| Compound | Space group | System | Functional | Remark | Result | measured |
|---|---|---|---|---|---|---|
| SmNiFeSn2 intermetallic | I-4m2 | - | PBEsol | - | lattice constant a 4.361 Å; c lattice constant 10.65 Å; theoretical density 8.236 g/cm3; mean nearest-neighbour distance 2.682 Å; shortest Sn–neighbor distance in the first coordination shell 2.502 Å; d_max from Sn to its first coordination shell 2.502 Å | - |
| FeZnPBr | - | freestanding sheet | PBE | not the ground state; doubtful | E_vac − E_F 5.37 eV | - |
| scandium chromium oxide ScCrO3 | P4mm | at p = 3 GPa | PBE | - | total magnetic moment per atom 0.60 μB per atom | - |
| ZrTi3S8 | C222 | - | GFN1-xTB (tight binding) | - | computed band gap E_g 0.43 eV | - |
| Al3InP4 | Amm2 | +2.25% uniaxial strain along [100] | PBE | - | computed lowest direct bandgap 1.564 eV | - |
| cubic CsPbBr3 | Pm-3m | -1.5% uniaxial strain along [110] | PBEsol | doubtful: the result may have an error that comes from the set-up or the analysis | CBM effective mass 0.20 m₀ | - |
| titanium vanadium oxide TiVO4 | - | freestanding sheet, -1.5% in-plane uniaxial strain perpendicular to the shortest lattice vector | PBEsol | - | total magnetic moment per atom 0.17 μB per atom | - |
| tin silicide SnSi4 | Imma | - | PBE | - | lattice constant a 4.019 Å; unit-cell edge length b 4.021 Å; c lattice constant 28.64 Å; theoretical density 3.316 g/cm3; mean nearest-neighbour distance 2.433 Å | - |
| gallium aluminum arsenide Ga4Al3As7 | Cm | under biaxial strain of -2.4% in the (100) plane | HSE06@PBE | - | computed lowest direct bandgap 2.056 eV | - |
| GaBe2N2Cl | P-6m2 | - | PBE | - | theoretical density 4.130 g/cm3; mean nearest-neighbour distance 1.915 Å; lattice constant a 2.945 Å; c lattice constant 8.094 Å; mean Ga-site bond distance (CN = 6) 2.192 Å | - |
| Fe6PdNi | P4/mmm | - | PET-OMat-S (machine-learned potential) | doubtful: it relaxed to a cell whose proportions differ from the given one's by over 8% | atomic volume 12.2 Å3/atom | - |
| wurtzite AlSb | P63mc | under biaxial strain of -0.5% in the (11-20) plane | PBEsol | - | atomic volume 29.1 Å3/atom | unstrained AlSb (F-43m): volume 28.86 Å³/atom (diffraction) |
| indium aluminum oxide InAlO3 | R3c | using the GaAlO3 cell parameters | PBEsol | without LO-TO splitting | highest Γ-point phonon frequency 809 cm-1 | - |
| PdSeO4 | C2/c | under +2.4% shear between [100] and [010] | PBE | - | CBM effective mass 2.16 m₀ | - |
| MgB2Br8 | P-3m1 | - | HSE06@PBE | - | computed band gap E_g 3.29 eV | - |
| SnGeHf2O8 | Cmm2 | at p = 8 GPa | PBE | - | atomic volume 11.6 Å3/atom | - |